Calculated properties

formula & space group & system & measured & theory & remark & result \\
\hline
Y4ZrNi25 & No. 65 & - & - & r2SCAN & - & mean E_vac for a set of vacancies 1.43 eV \\
CrTi2O5 & No. 63 & - & - & r2SCAN & - & K0 195 GPa \\
SrCa3Zr4O12 & No. 146 & - & - & r²SCAN, at 0 K, by one route & - & spontaneous polarization 43.7 μC/cm² \\
Na2Yb9Sn3O4 & Cmmm & (010) surface & - & the study of a molecule's splitting in DFT (r²SCAN, on a path from the gas that only a learned potential relaxed) & on (010) & activation barrier Ea for dissociative adsorption of NH3(g) calculated with the r2SCAN functional 0.00 eV \\
Ru2Ir3B3 & No. 156 & - & - & r2SCAN & - & V/N 11.3 A^3/atom \\
CoGa4 & No. 166 & - & - & r2SCAN & - & shear modulus μ 45 GPa; Young's modulus E 112 GPa \\
Pt2In3 & No. 164 & - & - & the RPA on formation and cohesion (on r²SCAN's orbitals) & from fcc In & formation energy in the random phase approximation -0.57 eV per atom \\
AgCO3 & No. 63 & - & - & r2SCAN & - & calculated Eg (direct) 0.24 eV \\
Cu2Ga2TeS3 & C2 & Zn on Cu's site & - & r²SCAN, against HSE06's band edges & - & acceptor transition level relative to the valence band maximum 1.77 eV \\
Sc3Ag2Zn2 & No. 71 & (001) facet & - & r2SCAN & - & surface energy 1.22 J m⁻² \\
Mg2Sc2Ti2O9 & P-3c1 & - & - & HSE06 & - & ΔEf -3.24 eV per atom \\
LuY9Co8Al6 & No. 6 & - & - & r2SCAN & - & largest site-resolved magnetic moment 1.44 μB; absolute value of the spin polarization at EF 1 %; FM stabilisation energy against the most favourable competing order -59 meV per magnetic atom \\
MgAl2O4 & R3m & - & MgAl2O4 (cubic, Fd-3m): formation enthalpy = -2312.9 kJ/mol (298 K) & HSE06 & - & ΔEf -3.10 eV per atom \\
Cs2SnTe3 & P-1 & - & - & HSE06 & - & calculated VBM–CBM gap 1.86 eV \\
CaCoSi & No. 129 & - & - & r2SCAN & - & average surface energy of the equilibrium crystal shape 0.83 J m⁻²; area fraction of the dominant facet family in the Wulff shape 53 %; flatness of the equilibrium crystal habit 2.51; elongation of the equilibrium crystal habit 1; sphericity of the Wulff shape 0.79; E_form (5 nm NP) -0.334 eV per atom \\
MoSi7Se8S7F & P1 & - & - & r²SCAN+rVV10 & the magnetic order is undecided & magnetic moment per atom 0.12 Bohr magnetons per atom \\
In2SiO4 & No. 227 & - & - & r2SCAN & - & density ρ 6.02 g/cc; decomposition energy (negative if stable) 353 meV atom⁻¹; cohesive energy 4.82 eV per atom \\
WBSe3 & R3m & - & - & HSE06+D3 & - & calculated VBM–CBM gap 1.55 eV \\
Ag12TcAs3Se16 & Cm & - & - & r²SCAN+rVV10 & the magnetic order is undecided & largest site-resolved magnetic moment 1.11 μB; saturation magnetization 0.03 T; FM stabilisation energy against the most favourable competing order -5 meV per magnetic atom \\
CaNi4Al & Cmmm & (100) surface, no spin & - & PBEsol & - & surface energy 1.77 J m⁻² \\
K3Ag3Bi2 & No. 166 & - & - & HSE06 & - & calculated VBM–CBM gap 1.53 eV \\
Pt8GaAs & No. 83 & - & - & r²SCAN+rVV10 & - & V/N 15.3 A^3/atom \\
NaBeB3O6 & No. 20 & - & NaBeB3O6 (Pna21): volume = 10.85 Å³/atom (293 K, diffraction) & r2SCAN & - & V/N 11.0 A^3/atom \\
TiCoAs & Pnma & - & - & r2SCAN & - & density ρ 7.57 g/cc; cohesive energy 4.86 eV per atom; total DOS at the Fermi energy 0.189 per eV per atom \\
BeAlF5 & No. 85 & - & - & r2SCAN & - & density ρ 3.15 g/cc; decomposition energy (negative if stable) 18 meV atom⁻¹; cohesive energy 5.38 eV per atom \\
L12 Pt3Zn & - & - & - & r2SCAN & - & ΔEf -0.36 eV per atom \\
α-zinc diphosphide & - & Si-on-P substitution & - & r²SCAN, against HSE06's band edges & - & donor level below the CBM 1.86 eV; acceptor transition level relative to the valence band maximum 0.81 eV; deepest defect transition level, from the nearer of the VBM and CBM 0.81 eV; acceptor-related emission peak energy 1.18 eV; classical barrier for nonradiative carrier capture 2.18 eV \\
Ti5ON3 & No. 166 & - & - & r2SCAN & - & ΔEf -1.90 eV per atom \\
silicon(II) chloride & No. 62 & - & - & r²SCAN+rVV10 & - & ΔEf -1.18 eV per atom \\
Pt8Zn & I4/mmm & (301) surface & - & r2SCAN & - & vacuum work function 5.54 eV \\
Ba2La12PdTe13 & No. 148 & - & - & r²SCAN+rVV10 & - & density ρ 6.37 g/cc; decomposition energy (negative if stable) 30 meV atom⁻¹; cohesive energy 5.07 eV per atom; total DOS at the Fermi energy 0.57 per eV per atom \\
TcIn26P26Se & No. 216 & - & - & r²SCAN+rVV10 & - & largest site-resolved magnetic moment 0.32 μB; saturation magnetization 0.01 T; absolute value of the spin polarization at EF 5 %; FM stabilisation energy against the most favourable competing order 21 meV per magnetic atom \\